crystal & symmetry & system & theory & remark & result & expt. \\
\hline
AgBiO2 & P4mm & - & HSEsol & - & theoretical smallest direct gap 1.536 eV & - \\
L12 MnNi$_3$ & - & - & LDA & - & volume 10 Å³ per atom & volume 11.60 Å³/atom (diffraction) \\
CsAu$_3$AsCl & P3m1, No. 156 & at the lattice parameters of CsAu$_3$PCl & PBE & without LO-TO splitting & highest zone-center phonon frequency 251 cm⁻¹ & - \\
Ba$_2$OI$_2$ & Ibam, No. 72 & - & PBE & - & mean electron effective mass 0.51 electron masses & - \\
Zn$_6$S$_3$SeTe$_2$ & P3m1, No. 156 & - & LDA & - & mean electron effective mass 0.12 electron masses & - \\
ThOs$_2$B$_2$ & Fddd, No. 70 & under biaxial strain of +0.5% in the (010) plane & PBEsol & - & density of states within about 0.2 eV of the Fermi level 0.308 states/eV per atom; energy relative to the unstrained cell 0.911 meV/atom; mean in-plane stress, positive in tension 1.960 GPa & - \\
HgMnTe$_2$ & P-4m2, No. 115 & - & PBE & - & lattice constant a 4.570 Å; lattice constant c 6.415 Å; density 6.330 g/cm³; mean distance to the nearest neighbour 2.753 Å; shortest distance from Te to its first shell of neighbours 2.712 Å; longest distance from Te to its first shell of neighbours 2.876 Å & - \\
Cs2NaGaCl6 & P4/mmm & - & PBEsol & - & hole mass (harmonic mean over directions) 1.692 m_e & - \\
zinc silicon nitride & P-6m2, No. 187 & - & PBE+D2 & - & density of states within about 0.2 eV of the Fermi level 0.273 states/eV per atom; mean Fermi velocity 5.090 10⁵ m/s & - \\
SnSi$_5$ & P3m1, No. 156 & under biaxial strain of -2.4% in the (0001) plane & LDA & - & volume 21 Å³ per atom & - \\
ordered W$_{0.5}$Mo$_{0.5}$O$_3$ & Pm, No. 6 & uniaxially strained by -1.2% along [010] & PBE0@PBE & - & theoretical band gap 3.9 eV & - \\
ordered GaP$_{0.4}$As$_{0.4}$Sb$_{0.2}$ & Cm, No. 8 & under biaxial strain of -1% in the (001) plane & GFN1-xTB (tight binding) & - & volume 24 Å³ per atom & - \\